Calculations on beta-silicon nitride with r2SCAN meta-GGA (remark: without LO-TO splitting) yield a highest-frequency Γ mode without LO–TO splitting of 1069 cm⁻¹. In the lab, it shows a highest zone-centre phonon of 1047 cm⁻¹ (Raman).
Calculations on Sc3SiC (Pm-3m) with r2SCAN meta-GGA yield an a-axis lattice constant of 4.418 Å, a density of 3.368 g/cc, a mean NN distance of 2.392 Å and a mean Si–neighbor distance (12 nearest neighbors) of 3.124 Å.
Calculations on Rb2TeBr4 (I4/mmm) with PET-OMat-S (machine-learned potential) yield a polycrystalline shear modulus in the Voigt-Reuss-Hill approximation of 3.88 GPa, an E_VRH of 9.99 GPa, a C11 of 15.82 GPa, a C12 of 4.32 GPa, a C13 of 4.15 GPa and a C33 of 14.15 GPa.
Calculations on CuSn2GaO4 (C2/m) with r2SCAN meta-GGA yield a volume of 14.0 Å³ per atom.
With DFT (PBEsol), we obtain for HgMg3S2Se2 (Pmm2) a computed Eg of 1.36 eV.
Calculations on ScGa2Al2N5 (R3m) with TM yield an electron band mass of 0.23 m_0.
Calculations on TaWMoSi6 (Fmm2) with DFT (PBEsol) yield a bulk modulus B of 213 GPa.
Calculations on titanium monoselenide (Pnma) with DFT (PBEsol) yield a DOS within ~0.4 eV of EF of 0.618 states/eV per atom.
With PBEsol on HSE06 bands+SOC, we obtain for MgZnS2 (I-42d) a directionally averaged electron mobility at 300 K of 286.6 cm2/V·s, an electron mobility perpendicular to the c axis at 300 K of 288.0 cm2/V·s, a μe,∥c (300 K) of 283.9 cm2/V·s, an isotropically averaged hole mobility (T = 300 K) of 19.13 cm2/V·s, a μh in the basal plane at 300 K of 18.76 cm2/V·s and a hole drift mobility μp (∥ c, T = 300 K) of 19.86 cm2/V·s.
Calculations on CrFeCoSi (F-43m) with r2SCAN meta-GGA (remark: doubtful) yield a net spin moment of 0.75 μB/atom. In experiments on CrFeCoSi (alloy, Fm-3m), the saturation moment per atom is 0.705 μB (saturation magnetization).
With r2SCAN meta-GGA, we obtain for ScZr4Mg (Cmmm) a volume of 23.4 Å³ per atom.
Calculations on Y2Cu2Te3S (Cm) with BLYP yield a volume of 28.2 Å³ per atom.